{"compound": "BaSnF4 (barium tin tetrafluoride)", "space_group": "P4/nmm", "system": "sheet, N = 2 layers", "method": "r²SCAN+D3(BJ)", "ionisation energy [eV]": 5.92}
{"compound": "SnGe2O6", "space_group": "C2", "method": "DFT (PBE)", "CBM effective mass [m₀]": 0.42}
{"compound": "ZrHfO4", "space_group": "Pc", "method": "r2SCAN meta-GGA", "calculated density [g cm⁻³]": 7.965, "mean NN distance [Å]": 2.076, "lattice parameter a [Å]": 5.125, "lattice parameter b [Å]": 5.193, "c [Å]": 5.300, "conventional-cell β [deg]": 99.41}
{"compound": "BeFeNiSi", "system": "(110) film, about 8 Å thick, with Zn for the outermost Be", "method": "DFT (PBE)", "work function φ [eV]": 4.40}
{"compound": "CdBaSbF", "space_group": "P4/nmm", "system": "(100)-oriented surface, d_slab = 9.3 Å", "method": "PBE+D3(BJ)", "remark": "doubtful: it includes the strain energy of another functional's geometry", "γ_surf [J m⁻²]": 0.68}
{"compound": "NbWS2Se2", "space_group": "Cm", "method": "PBE+D3(BJ)", "DOS near EF (about ±0.2 eV) [states/eV per atom]": 0.489}
{"compound": "intermetallic NiAg2", "space_group": "Fmmm", "method": "DFT (PBEsol)", "calculated energy band gap [eV]": 0.00}
{"compound": "cubic zinc telluride", "system": "(110)-oriented surface, d_slab = 13.1 Å", "measured": "bulk ZnTe (F-43m): band gap 2.26 eV", "method": "HSE06@PBE", "calculated energy band gap [eV]": 2.33}
{"compound": "Mo2S3Te", "space_group": "Cm", "system": "sheet, 2 layers", "method": "PBE+D3(BJ)", "remark": "doubtful", "EA [eV]": 5.33}
{"compound": "BeBrCl", "space_group": "Ima2", "method": "r²SCAN+D3(BJ)", "mean nearest-neighbour (NN) distance of bromine for a coordination number of 2 [Å]": 2.190}
{"compound": "BN (boron nitride)", "space_group": "P-6m2", "system": "sheet, N = 4 layers", "method": "DFT-LDA", "remark": "doubtful", "ionisation energy [eV]": 6.14}
{"compound": "GaAl4Sb5", "space_group": "Imm2", "method": "DFT (PBEsol)", "CBM effective mass [m₀]": 0.16}
{"compound": "palladium platinum sulfide (PdPtS2)", "space_group": "Pmm2", "system": "Bi substituting for Pd (BiPd) (site 2 of 3), 1/6 substitution", "method": "DFT (PBE)", "lattice parameter a [Å]": 3.560, "lattice parameter b [Å]": 6.211, "c [Å]": 10.86, "average nearest-neighbor distance at the 4-coordinate dopant site [Å]": 2.727, "relative variation of the volume per atom [%]": 4.522}
{"compound": "NiPS4", "space_group": "C2/m", "system": "sheet, N = 2 layers", "method": "rVV10", "mean NN distance [Å]": 2.107, "thickness excluding van der Waals radii [Å]": 9.448, "average spacing between neighboring layers [Å]": 5.936}
{"compound": "tantalum niobium molybdenum carbide (Ta4NbMoC6)", "space_group": "Cm", "method": "r2SCAN meta-GGA", "volume per atom [Å³ per atom]": 11.1}
{"compound": "aluminum hafnium carbide (Al4Hf2C5)", "space_group": "C2/m", "system": "Ta substituting for Hf (TaHf), 1/6 substitution", "method": "LAK", "DOS near EF (about ±0.4 eV) [states/eV per atom]": 0.117}
{"compound": "K2GeAs2", "space_group": "Ibam", "system": "neutral vacant As site (VAs), supercell of 30 atoms", "method": "HSE06@PBE", "calculated largest Eg near the Fermi energy [eV]": 0.662, "calculated ε(lowest unoccupied) − ε(highest occupied) [eV]": 0.662, "total magnetic moment per cell [μB]": 0.999, "largest on-site spin moment [μB]": 0.086}
{"compound": "Ga3Al2As4Sb", "space_group": "Cm", "system": "Pb substituting for Ga (site 3 of 3), 1 in 9", "method": "DFT (PBEsol)", "lattice parameter a [Å]": 7.177, "lattice parameter b [Å]": 4.142, "c [Å]": 16.89, "average nearest-neighbor distance at the 4-coordinate dopant site [Å]": 2.739, "relative variation of the volume per atom [%]": 2.635}
{"compound": "NaLiAg6I8", "space_group": "F-43m", "method": "GFN1-xTB (tight binding)", "harmonic mean of the directional hole effective masses [m₀]": 0.727, "arithmetic mean of the Voigt and Reuss shear moduli [GPa]": 7.85, "Hill Young's modulus EH [GPa]": 21.93, "highest Γ-point phonon frequency of the simulation cell [cm-1]": 324.3, "ΔE_mix vs. P-43m LiAg3I4 and P-43m NaAg3I4 [meV per atom]": 2.438}
{"compound": "ordered Cd0.5Zn0.5Te", "space_group": "R3m", "system": "neutral Te self-interstitial (Te_i), 28-atom cell, μi = μi(pure element)", "method": "r²SCAN+D3(BJ)", "remark": "doubtful: it includes the strain energy of another functional's geometry", "formation energy E_f [eV]": 1.55}
{"compound": "intermetallic Ta2VW3", "space_group": "Cmmm", "method": "DFT (PBEsol)", "lattice parameter a [Å]": 3.163, "lattice parameter b [Å]": 4.518, "c [Å]": 13.28, "calculated density [g cm⁻³]": 16.88, "mean NN distance [Å]": 2.680, "minimum distance between any two atoms [Å]": 2.602}
{"compound": "tantalum niobium carbide (TaNbC)", "space_group": "P3m1", "system": "(11-20)-oriented surface, d_slab = 4.7 Å", "method": "r2SCAN meta-GGA", "work function φ [eV]": 3.49}
{"compound": "AgSbTe2", "space_group": "R-3m", "system": "(11-20) surface, 8.7 Å film", "method": "r2SCAN meta-GGA", "ionisation energy [eV]": 4.39}
{"compound": "Zn3STe2", "space_group": "P3m1", "method": "r2SCAN meta-GGA", "volume per atom [Å³ per atom]": 25.5}
{"compound": "ordered Hg0.5Zn0.5S0.5Se0.5", "space_group": "R3m", "system": "neutral vacant Hg site (VHg), supercell of 28 atoms", "method": "revPBE+D3(BJ)", "remark": "doubtful", "total magnetic moment per cell [μB]": 0.488, "largest on-site spin moment [μB]": 0.105}
{"compound": "TaSi2 (tantalum disilicide)", "space_group": "I4/mmm", "system": "(101)-oriented surface, d_slab = 9.1 Å", "measured": "bulk TaSi2 (P6422): band gap 0 eV (a metal, no gap)", "method": "DFT (PBEsol)", "calculated energy band gap [eV]": 0.00}
{"compound": "Al2InPAs2", "space_group": "I-4m2", "system": "(100)-oriented surface, d_slab = 6.1 Å", "method": "HSE06@PBE", "calculated energy band gap [eV]": 0.74}
{"compound": "ordered Ba0.5Sr0.5Zr0.5Ti0.5O3", "space_group": "Pmmm", "method": "HSEsol", "calculated energy band gap [eV]": 3.67}
{"compound": "TaSeTe", "space_group": "P-6m2", "system": "Bi substituting for Ta (BiTa) (next to 6 Te), 1/8 substitution", "method": "r2SCAN meta-GGA", "DOS near EF (about ±0.4 eV) [states/eV per atom]": 0.602}
{"compound": "ScN (scandium(III) nitride)", "system": "(001) film, about 9 Å thick, with indium in place of the outermost scandium", "method": "HSEsol", "ionisation energy [eV]": 4.52}
{"compound": "ordered Hf0.5Ti0.5N", "space_group": "C2/m", "system": "(010)-oriented surface, d_slab = 4.6 Å", "method": "r2SCAN meta-GGA", "remark": "doubtful: it includes the strain energy of another functional's geometry", "γ_surf [J m⁻²]": 3.10}
{"compound": "Si2N2O (disilicon dinitride oxide)", "space_group": "Cmc2_1", "system": "(010)-oriented surface, d_slab = 8.3 Å", "method": "DFT (PBEsol)", "calculated energy band gap [eV]": 3.01}